Computed values

Q: What does r2SCAN meta-GGA give for LiHoMgWN4 (No. 82) (remark: without LO-TO splitting)?
A: The maximum zone-center phonon frequency (no LO-TO splitting) is 912 1/cm.

Task: estimate the r2SCAN meta-GGA result for VO2F (Cc) (remark: without LO-TO splitting).
Answer: maximum zone-center phonon frequency (no LO-TO splitting) 1046 1/cm

Task: estimate the r2SCAN meta-GGA result for LaDyTi2O5S2 (No. 65) (remark: without LO-TO splitting).
Answer: maximum zone-center phonon frequency (no LO-TO splitting) 882 1/cm

Task: estimate the r2SCAN meta-GGA result for Al2CTe (No. 33) (remark: without LO-TO splitting).
Answer: maximum zone-center phonon frequency (no LO-TO splitting) 717 1/cm

Q: What does r2SCAN meta-GGA give for GaVO4 (No. 161) (remark: without LO-TO splitting)?
A: The maximum zone-center phonon frequency (no LO-TO splitting) is 1035 1/cm.

Q: What does HSE06+D3 give for MoSe2 (P63/mmc) (remark: without LO-TO splitting)?
A: The maximum zone-center phonon frequency (no LO-TO splitting) is 379 1/cm.
As measured, MoSe2 (monolayer, P63/mmc) has a highest zone-centre phonon of 355.1 cm⁻¹ (monolayer, 4 K, near-resonant Raman).

Q: What does r2SCAN+U give for Fe2TiO5 (Cc) (remark: without LO-TO splitting)?
A: The maximum zone-center phonon frequency (no LO-TO splitting) is 751 1/cm.

Task: estimate the r2SCAN meta-GGA result for NaNbO3 (No. 7) (remark: without LO-TO splitting).
Answer: maximum zone-center phonon frequency (no LO-TO splitting) 917 1/cm

Task: estimate the r2SCAN meta-GGA result for Li2BiInS4 (No. 13) (remark: without LO-TO splitting).
Answer: maximum zone-center phonon frequency (no LO-TO splitting) 315 1/cm

Task: estimate the r2SCANh result for Ca5Ge4Te9 (No. 164) (remark: without LO-TO splitting).
Answer: maximum zone-center phonon frequency (no LO-TO splitting) 229 1/cm

Task: estimate the r2SCAN+U result for LaGdCuTiO6 (No. 2) (remark: without LO-TO splitting).
Answer: maximum zone-center phonon frequency (no LO-TO splitting) 694 1/cm

Q: What does r2SCANh give for scheelite-type NaReO4 (remark: without LO-TO splitting)?
A: The maximum zone-center phonon frequency (no LO-TO splitting) is 1013 1/cm.

Task: estimate the PBE0 result for LuZn3Hf3F21 (No. 36) (remark: without LO-TO splitting).
Answer: maximum zone-center phonon frequency (no LO-TO splitting) 661 1/cm

Task: estimate the r2SCAN+rVV10 result for Cs2MgTe2 (Cmc21) (remark: without LO-TO splitting).
Answer: maximum zone-center phonon frequency (no LO-TO splitting) 227 1/cm

Task: estimate the HSE06 hybrid DFT result for Hf2GeO6 (No. 136) (remark: without LO-TO splitting).
Answer: maximum zone-center phonon frequency (no LO-TO splitting) 814 1/cm

Q: What does r2SCAN+U give for PbVO3 (No. 11) (remark: without LO-TO splitting)?
A: The maximum zone-center phonon frequency (no LO-TO splitting) is 903 1/cm.
In experiments on PbVO3 (P4mm), the highest zone-centre phonon is 876 cm⁻¹ (powder, unpolarized Raman).

Task: estimate the r2SCANh result for MgGa(CN2)N (No. 156) (remark: without LO-TO splitting).
Answer: maximum zone-center phonon frequency (no LO-TO splitting) 2349 1/cm

Task: estimate the r2SCAN meta-GGA result for Na4(CN)2(CN2) (I-42d) (remark: without LO-TO splitting).
Answer: maximum zone-center phonon frequency (no LO-TO splitting) 2138 1/cm

Q: What does r2SCAN+U give for CsCr3O8 (No. 62) (remark: without LO-TO splitting)?
A: The maximum zone-center phonon frequency (no LO-TO splitting) is 1044 1/cm.

Q: What does r2SCANh give for Hf3O3N2 (No. 63) (remark: without LO-TO splitting)?
A: The maximum zone-center phonon frequency (no LO-TO splitting) is 742 1/cm.

Q: What does r2SCANh give for T2-MgAl2C2 (remark: without LO-TO splitting)?
A: The maximum zone-center phonon frequency (no LO-TO splitting) is 665 1/cm.

Task: estimate the r2SCAN meta-GGA result for BaGd2O4 (Pnma) (remark: without LO-TO splitting).
Answer: maximum zone-center phonon frequency (no LO-TO splitting) 562 1/cm

Task: estimate the HSEsol result for chalcopyrite CdSiAs2 (remark: without LO-TO splitting).
Answer: maximum zone-center phonon frequency (no LO-TO splitting) 403 1/cm

Task: estimate the r2SCANh result for Li5Sc4WIr4CuSn5 (No. 82) (remark: without LO-TO splitting).
Answer: maximum zone-center phonon frequency (no LO-TO splitting) 420 1/cm

Task: estimate the r2SCAN+U result for CaMnSi2O6 (C2/c) (remark: without LO-TO splitting).
Answer: maximum zone-center phonon frequency (no LO-TO splitting) 1056 1/cm

Q: What does r2SCAN meta-GGA give for LiErMgWN4 (No. 7) (remark: without LO-TO splitting)?
A: The maximum zone-center phonon frequency (no LO-TO splitting) is 889 1/cm.

Q: What does r2SCANh give for NaAu3Ga4S8 (No. 55) (remark: without LO-TO splitting)?
A: The maximum zone-center phonon frequency (no LO-TO splitting) is 405 1/cm.

Task: estimate the HSE06 hybrid DFT result for Ba2LaAgTi4O12 (No. 139) (remark: without LO-TO splitting).
Answer: maximum zone-center phonon frequency (no LO-TO splitting) 779 1/cm

Q: What does r2SCAN meta-GGA give for Na2Gd3VW4O20 (No. 82) (remark: without LO-TO splitting)?
A: The maximum zone-center phonon frequency (no LO-TO splitting) is 937 1/cm.

Q: What does r2SCAN meta-GGA give for Na4Sr(CN2)3 (No. 229) (remark: without LO-TO splitting)?
A: The maximum zone-center phonon frequency (no LO-TO splitting) is 2057 1/cm.

Task: estimate the r2SCAN meta-GGA result for CsNaCaI3Br (No. 62) (remark: without LO-TO splitting).
Answer: maximum zone-center phonon frequency (no LO-TO splitting) 205 1/cm

Task: estimate the r2SCAN+U result for Sr4CrV3O12 (Cmmm) (remark: without LO-TO splitting).
Answer: maximum zone-center phonon frequency (no LO-TO splitting) 775 1/cm